Crystal; Symmetry; System; Theory; Remark; Result; expt.
Cu3Ge; P63/mmc; (0001) surface, 12.5 Å film; vdW-DF2; doubtful: it includes the strain energy of another functional's geometry; surface energy 0.21 J/m²; -
Ta₂WAl; P4/mmm; -; r2SCAN meta-GGA; -; "lattice constant a 3.334 Å; lattice constant c 6.037 Å"; -
chalcopyrite CdGeAs₂; -; -; r2SCAN meta-GGA; -; "lattice constant a 5.992 Å; lattice constant c 11.28 Å"; a = 5.94, c = 11.22 Å
TiAu3Zn3; R-3; (10-11) surface, 11.0 Å film; DFT-LDA; doubtful: it includes the strain energy of another functional's geometry; surface energy 1.25 J/m²; -
Nb₅Ru₃; P4/mmm; neutral Ru vacancy defect (site 2 of 2), ruthenium-rich, 32 atoms/cell; PET-OMAD-S (machine-learned potential); -; formation energy 2.02 eV; -
WSn₃S₄Se₄; Cm; neutral S vacancy defect (site 2 of 3), supercell of 24 atoms; r2SCAN meta-GGA; -; largest shift of a host atom 0.718 Å; -
ZrFeRhGa(110); F4̄3m; 6.5 Å slab; MACE-MPA-0 (machine-learned potential); -; surface energy 1.64 J/m²; -
Zr₂Zn₃Ga₃; Pmmm; Si dopant on a Ga site (next to 2 Ga, 6 Zn and 4 Zr), 1 in every 12 substituted; HSE06 hybrid DFT; -; density of states within about 0.4 eV of the Fermi level 0.222 states/eV per atom; -
Ta₂NbMo₉; Immm; -; r2SCAN+SOC; doubtful: it includes the strain energy of another functional's geometry; formation energy -0.11 eV per atom; -
CaAl₂B₂O₇; R3̄c; -; r2SCAN meta-GGA; -; "lattice constant a 4.829 Å; lattice constant c 46.67 Å; density 2.407 g/cm³; mean distance to the nearest neighbour 1.535 Å; mean distance from Al to its 4 nearest neighbours 1.753 Å"; a = 4.81, c = 46.633 Å (single crystal, single-crystal X-ray diffraction)
Cs₂Rb₂Na₄Se₃S; I4mm; -; BLYP; doubtful: it includes the strain energy of another functional's geometry; energy of mixing from CsRbNa2S2 and CsRbNa2Se2 in the P4mm structure 2.673 meV/atom; -
AlB2-type HfB₂; P6/mmm; Re dopant on a Hf site, 1 in every 8 substituted; TM; -; substitution energy 3.76 eV; -
orthorhombic Cu₂GeSe₃; -; Te dopant on a Se site (next to 2 Cu and 2 Ge), 1 in every 15 substituted; r2SCAN meta-GGA; -; density of states within about 0.4 eV of the Fermi level 0.160 states/eV per atom; -
Ag₃Al; P6̄m2; -; HSE06 hybrid DFT; -; calculated band gap 0.00 eV; -
Cu2ZrS3; -; sheet; DFT-LDA; -; electron affinity 4.95 eV; -
MgHfN₂; Fdd2; -; r2SCANh; -; median energy of the optical transitions 7.623 eV; -